First-principles data

crystal; symmetry; system; functional; remark; result; experimental value
AlN3ScY; P3m1, trigonal; (0001) in-plane biaxial strain of +0.5%; DFT-PBEsol; -; "unit-cell parameter a 3.196 Å; c-axis length 7.687 Å; volumetric mass density 4.954 g/cm^3; average distance from each atom to its closest neighbor 2.216 Å; minimum first-shell distance around N 2.149 Å; first-shell N bond distance (max.) 2.345 Å"; -
SiO2; P6222; +1% biaxial strain in the (10-10) plane; non-SCC DFTB (tight binding); -; average volume per atom 13 A^3/atom; unstrained SiO2 (P6222): volume = 13.23 Å³/atom (diffraction)
cubic potassium borohydride; F-43m, cubic; ε_[110] = -2%, uniaxial; DFT-PBE; -; static k value 5; -
AgIn; R-3m, rhombohedral; -; PBE+D3; doubtful: it includes the strain energy of another functional's geometry; relative energy E_rel (reference: P4mm structure) -29.39 meV/atom; -